crystal & space group & case & experimental value & functional & remark & volume [A^3/atom] \\
\hline
tetragonal Cs1 F6 Sc1 Tl2 & I4/m & under 2 GPa & - & SevenNet-0 (machine-learned potential) & - & 20.3 \\
orthorhombic Fe1 Sb1 Sn2 Sr3 & Cmce & - & - & DFT (PBE) & - & 33.8 \\
tetragonal Ba2 Cu1 Hg1 O4 & P4/mmm & -3% biaxial strain parallel to (001) & - & DFT-LDA & - & 16.4 \\
trigonal Ga2 H2 Pb1 & P$\bar{3}$m1 & - & - & PET-OMat-S (machine-learned potential) & - & 16.3 \\
Ti2SiGe & P-6m2 & -2.4% biaxial strain in the (0001) plane & - & DFT (PBEsol) & - & 16.6 \\
trigonal Cs4 O6 Se1 W1 & P3 & - & - & DFT-LDA & - & 24.5 \\
hexagonal Ga1 In1 O6 Y2 & P$\bar{6}$m2 & - & - & PET-OMat-S (machine-learned potential) & - & 13.6 \\
tetragonal SiS$_2$ & - & -0.8% biaxial strain parallel to (001) & unstrained SiS2 (I-42d): volume 21.34 Å³/atom (diffraction) & WC & - & 21.5 \\
rhombohedral Ge1 Mn1 O3 & R3c & - & Ge1 Mn1 O3 (Pbca): volume 12.07 Å³/atom (diffraction) & rigid-ion Morse (force field) & not the ground state; doubtful & 10.0 \\
orthorhombic Hf1 S4 Zr1 & Pmmn & - & - & SevenNet-0+D3(BJ) (machine-learned potential) & - & 20.1 \\
beta-Zn2P2O7 & C2/m & - & Zn2P2O7 (C2/c): volume 10.96 Å³/atom (diffraction) & CHGNet 0.3.0 (machine-learned potential) & - & 11.2 \\
rhombohedral Mg4 O7 Zn3 & R$\bar{3}$m & +1.2% biaxial strain parallel to (0001) & - & MACE-MPA-0 (machine-learned potential) & - & 10.1 \\
monoclinic Hf1 O4 Zr1 & Pc & uniaxial strain ε = +1% along [100] & - & DFT (PBE) & - & 12.0 \\
rhombohedral C5 Nb2 Si3 & R3m & - & - & DFT (PBEsol) & - & 11.7 \\
hexagonal F3 Ni1 Rb1 & P6$_3$/mmc & - & - & DFT (PBE) & - & 16.7 \\
Ag3AsSe3 & R3c & - & volume 23.06 Å³/atom (diffraction) & SCAN & - & 23.6 \\
monoclinic Fe2 Mn1 Ni1 & C2/m & -1% biaxial strain parallel to (001) & - & PET-OMat-S (machine-learned potential) & - & 11.1 \\
tetragonal O6 Pb2 Ti1 Zr1 & P4mm & - & - & MACE-MPA-0 (machine-learned potential) & - & 14.7 \\
cubic Ba2 O6 Sn1 Ti1 & Fm$\bar{3}$m & under 9 GPa & - & r2SCAN+rVV10 & - & 12.7 \\
tetragonal Ni1 Pt1 Si2 & P4mm & - & - & PET-OMat-S (machine-learned potential) & - & 13.3 \\
forsterite (Mg2SiO4) & Pnma & +0.75% uniaxial strain along [100] & unstrained Mg2SiO4 (Pnma): volume 10.37 Å³/atom (298 K, diffraction) & rigid-ion Morse (force field) & - & 10.6 \\
cubic Al2 Mg1 & Fd$\bar{3}$m & -0.75% biaxial strain parallel to (001) & - & DFT (PBE) & - & 18.8 \\
hexagonal Au1 Mn1 P1 & P$\bar{6}$2m & - & - & MACE-MPA-0 (machine-learned potential) & - & 16.3 \\
alpha-SrSi$_2$ & - & - & volume 23.04 Å³/atom (diffraction) & DFT (PBEsol) & - & 22.8 \\